Calculated properties

Sr2Ag4Zn3In (C222) by r2SCAN => DOS within ~0.4 eV of E_F 0.456 states/eV per atom
YSc₂Hf₃N₆ (#12), neutral Sc-site vacancy (V_Sc), supercell size: 36 atoms, reference: pure elements by MACE-MPA-0 (machine-learned potential) => formation enthalpy 3.01 eV
wolframite-type MgMoO₄, (001) face, 7.3 Å slab by HSE06 => computed lowest direct bandgap 4.147 eV; vs observed: bulk MgMoO4 (C2/m): band gap 4.97 eV (single crystal, optical absorption edge)
CuSbF₆ (#225), Nb-on-Sb substitution (Nb_Sb), 1 out of 4 by r2SCAN (remark: doubtful: two programs disagree under PBEsol) => ΔE_sub -5.34 eV
Zn5Te2SSe2 (P1) by HSE06 => computed widest band gap in the vicinity of the Fermi level 2.357 eV, computed energy of the lowest unoccupied state relative to the highest occupied state 2.357 eV
Ca₂BiO₄ (#141) by r2SCAN => DOS within ~0.4 eV of E_F 0.347 states/eV per atom
Hf₅Fe₂Au (#140), Zr-on-Hf substitution (Zr_Hf) (14-fold site), 1 out of 20 by r2SCAN => length of lattice vector a 7.199 Å, c-axis lattice parameter 11.32 Å, average distance from the impurity site to the 14 nearest atoms 3.012 Å, volume change per atom 0.182 %
TiMo₂Si₅Ge (#5) by r2SCAN => calculated density 6.061 g/cc, mean nearest-neighbour distance 2.535 Å, length of lattice vector a 4.707 Å, lattice constant b 8.101 Å, c-axis lattice parameter 6.507 Å, β (conventional cell) 90.11 °
CuI3 (P-1), neutral I vacancy (site 3 of 3), 32-atom cell by HSE06 => DOS within ~0.4 eV of E_F 0.454 states/eV per atom
Cu₂ZnSnSe₂Te₂ (#42) by HSE06 => DOS within ~0.4 eV of E_F 0.033 states/eV per atom
Hf₂TiS₂Se₄ (#164), neutral Ti-on-Hf antisite (Ti_Hf), supercell size: 36 atoms, reference: pure elements by LDA (remark: doubtful: it includes the strain energy of another functional's geometry) => formation enthalpy 0.64 eV
ordered Cd₀.₂₅Zn₀.₇₅Se₀.₇₅Te₀.₂₅ (#160), In-on-Cd substitution (In_Cd), 1 out of 4 by r2SCAN => length of lattice vector a 8.409 Å, c-axis lattice parameter 10.13 Å, average distance from the impurity site to the 4 nearest atoms 2.738 Å, volume change per atom 0.938 %